Computed values

GFN1-xTB (tight binding) run on wurtzite Si0.5Ge0.5 (space group P6_3mc, hexagonal) finished: V/N = 23 A^3/atom
PBEsol run on MgS2 (space group R-3m, rhombohedral), +4.5% [0001]/[1-100] shear strain (remark: without LO-TO splitting) finished: top zone-centre optical mode = 508 cm⁻¹
PBE run on O4SiTi (space group F-43m, cubic) (remark: doubtful) finished: hole eff. mass (directional harmonic avg.) = 1.675 m_e
PBE run on NbReS4, freestanding sheet, biaxial in-plane strain ε = +1.6% finished: ionisation energy = 5.6 eV
PBE run on Al2BaO6Pb (space group P4/mmm, tetragonal) finished: lattice parameter a = 3.901 Å, lattice parameter c = 7.611 Å, D_calc = 7.088 g/cm³, mean NN distance = 2.074 Å
PBE+D3(BJ) run on Al2SeS (space group P-6m2) finished: V/N = 23 A^3/atom
vdW-DF-C09 run on As3Ga2In (space group P3m1, trigonal), under biaxial strain of -0.8% in the (10-10) plane finished: V/N = 25 A^3/atom
PBEsol run on BiK2O6Ta (space group P4/mmm, tetragonal) finished: mean density of states in a window of roughly ±0.2 eV centred on E_F = 0.246 states/eV per atom, G_VRH = 98.90 GPa, Young's modulus (Voigt–Reuss–Hill average) = 236.7 GPa, Hill-averaged Poisson ratio = 0.197, longitudinal sound speed in the polycrystalline material = 6.166 km/s, isotropic aggregate V_S = 3.789 km/s
PET-OMAD-S+D3(BJ) (machine-learned potential) run on Au5Br4H (space group I4/mmm, tetragonal) finished: E_form = 0.1 eV per atom
PET-OMat-S (machine-learned potential) run on AsIn, under biaxial strain of -2% in the (001) plane (remark: without LO-TO splitting) finished: top zone-centre optical mode = 206 cm⁻¹; vs experiment: unstrained AsIn (F-43m): highest zone-centre phonon 214.8 cm⁻¹
PET-OMAD-S (machine-learned potential) run on ordered Ba0.5Ca0.5HfO3 (space group P4/mmm, tetragonal), at 3 GPa finished: V/N = 14 A^3/atom
PBEsol run on MoRu (space group R-3m, rhombohedral) finished: mean density of states in a window of roughly ±0.2 eV centred on E_F = 1.046 states/eV per atom, average band velocity magnitude at E_F = 5.462 10⁵ m/s